DFT results

formula	symmetry	case	measured	theory	remark	result
CN<sub>5</sub>Zr<sub>6</sub>	C2/m	at the lattice parameters of Ti<sub>6</sub>CN<sub>5</sub>	-	DFT (PBEsol)	-	mean NN distance 2.108 Å; ⟨d<sub>NN</sub>⟩ (Zr site, 6-fold coordination) 2.111 Å
BGaK<sub>2</sub>O<sub>4</sub>	F-43m	-	-	r²SCAN+SOC	-	average electron effective mass 0.44 m_e
TiS2	P63mc	-	-	DFT-LDA	-	DOS within ~0.2 eV of E<sub>F</sub> 0.232 states/eV per atom
Pt3SSe5	P3m1	-1.5% uniaxial strain along [11-20]	-	PBE+D3(BJ)	-	DOS within ~0.2 eV of E<sub>F</sub> 0.213 states/eV per atom; E<sub>strain</sub> 1.904 meV atom⁻¹; uniaxial stress (+ tensile, − compressive) -2.047 GPa
C<sub>4</sub>Ge<sub>3</sub>Si<sub>6</sub>Sn	R3m	-	-	MACE-MPA-0 (machine-learned potential)	-	volume 15 Å³ per atom
Cd<sub>5</sub>HgSe<sub>8</sub>Zn<sub>2</sub>	P3m1	under uniaxial strain of +1% in the [0001] direction	-	SevenNet-l3i5+D3(BJ) (machine-learned potential)	-	volume 27 Å³ per atom
Al<sub>4</sub>Ga<sub>4</sub>N<sub>5</sub>P<sub>3</sub>	Pm	under uniaxial strain of -1.5% in the [001] direction	-	DFT (PBE)	-	E<sub>strain</sub> 2.049 meV atom⁻¹; uniaxial stress (+ tensile, − compressive) -3.030 GPa
AgAlCu<sub>2</sub>	P-6m2	-	-	r2SCAN meta-GGA	doubtful: it includes the strain energy of another functional's geometry	ΔH<sub>f</sub> 0.0 eV per atom
WTe<sub>2</sub> (tungsten telluride)	-	2D sheet	-	DFT (PBE)	-	E<sub>vac</sub> − E<sub>CBM</sub> 3.3 eV
Sn<sub>2</sub>V	Fddd	-	volume = 20.24 Å³/atom (diffraction)	DFT (PBEsol)	-	volume 20 Å³ per atom
GeO<sub>8</sub>Sn<sub>7</sub>	Cm	-	-	vdW-DF-C09	doubtful: it relaxed to a cell whose proportions differ from the given one's by over 8%	average electron effective mass 0.29 m_e
Mo<sub>3</sub>S<sub>4</sub>Se<sub>4</sub>W	Cm	under uniaxial strain of +1.5% in the [001] direction	-	GFN1-xTB (tight binding)	-	theoretical E<sub>g</sub> (direct) 1.336 eV
FePd<sub>2</sub>Pt	Pmmm	-	-	DFT-LDA	-	total magnetic moment per atom 1.0 μB per atom
HfSb<sub>6</sub>Sr	Cm	at 6 GPa	-	DFT (PBE)	-	unit-cell parameter a 8.948 Å; lattice constant b 8.353 Å; c-axis lattice parameter 5.699 Å; crystal density 8.029 g cm⁻³; mean NN distance 2.978 Å; distance from hafnium to the closest atom in its first coordination shell 2.976 Å
rock-salt lanthanum monoselenide	-	-	-	r2SCAN meta-GGA	-	DOS within ~0.2 eV of E<sub>F</sub> 0.592 states/eV per atom; average band velocity magnitude at E<sub>F</sub> 7.020 10⁵ m/s; Hill shear modulus 34.55 GPa; Young's modulus E in the Hill approximation 90.02 GPa; stiffness matrix element C11 182.9 GPa; stiffness matrix element C12 22.68 GPa
Cd<sub>2</sub>SeTe	R3m	-	-	DFT-LDA	doubtful: the gap is so narrow that the bands may be crossed or inverted	theoretical bandgap energy 0.1 eV
H<sub>2</sub>O<sub>4</sub>Se	P2<sub>1</sub>2<sub>1</sub>2<sub>1</sub>	+1% [010] uniaxial strain, lateral dimensions fixed	-	r²SCAN+D3(BJ)	-	average electron effective mass 0.62 m_e
SrZrO<sub>3</sub> (strontium zirconium oxide)	Pnma	under uniaxial strain of +0.75% in the [010] direction	-	rev-vdW-DF2	-	E<sub>strain</sub> 0.555 meV atom⁻¹; uniaxial stress (+ tensile, − compressive) 1.781 GPa
Ga<sub>5</sub>In<sub>3</sub>Se<sub>8</sub>	-	2D sheet, biaxial strain ε<sub>∥</sub> = +2%	-	r²SCAN+D3(BJ)	-	hole effective mass (harmonic mean over directions) 2.677 m_e
CSi<sub>3</sub>	P-4m2	+2.25% [100]/[001] shear strain	-	MEAM (force field)	-	E<sub>strain</sub> 2.068 meV atom⁻¹; shear stress 1.931 GPa
Hf<sub>2</sub>O<sub>8</sub>SiZr	Pm	-	-	WC	-	ΔH<sub>f</sub> -3.4 eV per atom
La<sub>2</sub>NiO<sub>10</sub>Ti<sub>3</sub>	I-4m2	-	-	DFT (PBEsol)	-	ΔH<sub>f</sub> -3.0 eV per atom
Al2PSb	P-4m2	-	-	DFT (PBEsol)	-	bulk modulus 67 GPa
SeSnTe	-	2D sheet, biaxial strain ε<sub>∥</sub> = +3.6%	-	PW91	doubtful	valence band maximum below the vacuum level 5.5 eV